{"compound": "Cr3MgO8Y", "space_group": "Cm, No. 8", "method": "r2SCAN", "net magnetic moment [μB/atom]": 0.54}
{"compound": "paraelectric lithium niobate", "method": "PW91", "remark": "doubtful: it includes the strain energy of another functional's geometry", "energy relative to the R3c structure [meV/atom]": 27.38}
{"compound": "Co3Fe2MnNi6", "space_group": "Pmm2, No. 25", "system": "lattice parameters set to MnFe2Pd3Ni6 values", "method": "PBEsol", "calculated band gap [eV]": 0.00}
{"compound": "ordered CuAl0.5Ga0.5O2", "space_group": "P-3m1, No. 164", "method": "SCAN", "calculated band gap [eV]": 1.44, "experiment": "CuAl0.5Ga0.5O2 (alloy, R-3m): band gap 2.84 eV (optical absorption)"}
{"compound": "AgAl", "space_group": "P-6m2, No. 187", "system": "+2.4% strain applied along the [0001] axis", "method": "SevenNet-0 (machine-learned potential)", "remark": "without LO-TO splitting", "highest zone-center phonon frequency [cm-1]": 226}
{"compound": "strontium stannate", "space_group": "P4/mbm, No. 127", "system": "biaxial ε∥ = -1.5%, (001) plane", "method": "MACE-MPA-0+D3(BJ) (machine-learned potential)", "volume [Å³/atom]": 13.2, "experiment": "unstrained SrSnO3 (Pnma): volume 13.07 Å³/atom (diffraction)"}
{"compound": "FeGeSc", "space_group": "P-62m, No. 189", "system": "biaxial ε∥ = +1%, (10-10) plane", "method": "LDA", "net magnetic moment [μB/atom]": 0.54}
{"compound": "ordered Sc0.5Al0.5N", "space_group": "P-3m1, No. 164", "method": "HSE06", "calculated smallest direct gap [eV]": 2.493}
{"compound": "CuGaO8W2", "space_group": "P2, No. 3", "method": "PBE", "shortest distance from O to its first shell of neighbours [Å]": 1.827, "longest distance from O to its first shell of neighbours [Å]": 2.253}
{"compound": "ordered MoSe1.25Te0.75", "space_group": "P3m1, No. 156", "system": "biaxial ε∥ = +3.6%, (0001) plane", "method": "PET-OMat-S+D3(BJ) (machine-learned potential)", "volume [Å³/atom]": 22.5}
{"compound": "Ba2CeNbO6", "space_group": "P4/mmm, No. 123", "method": "SevenNet-l3i5 (machine-learned potential)", "elastic constant C44 [GPa]": 46.82, "Poisson's ratio (Hill average)": 0.294, "longitudinal speed of sound in a polycrystal [km/s]": 5.719, "transverse speed of sound in a polycrystal [km/s]": 3.088, "elastic Debye temperature [K]": 405.1}
{"compound": "InBiPBr", "system": "sheet, +4% biaxial strain in its plane", "method": "PBEsol", "remark": "without LO-TO splitting", "highest zone-center phonon frequency [cm-1]": 241}
{"compound": "WMoO6", "system": "sheet", "method": "HSE06", "calculated band gap [eV]": 1.13}
{"compound": "Y2GeSiO7", "space_group": "Cm", "method": "PBE", "bulk modulus [GPa]": 128}
{"compound": "boron nitride", "space_group": "Fmm2, No. 42", "method": "r2SCAN+rVV10", "volume [Å³/atom]": 8.9, "experiment": "BN (F-43m): volume 5.91 Å³/atom (diffraction)"}
{"compound": "MoS2TaTe2", "space_group": "P-6m2, No. 187", "system": "uniaxial [0001] strain of +1.6%, laterally clamped", "method": "vdW-DF-cx", "density of states within about 0.2 eV of the Fermi level [states/eV per atom]": 0.761, "energy relative to the unstrained cell [meV/atom]": 0.909, "uniaxial stress, positive in tension [GPa]": 0.881}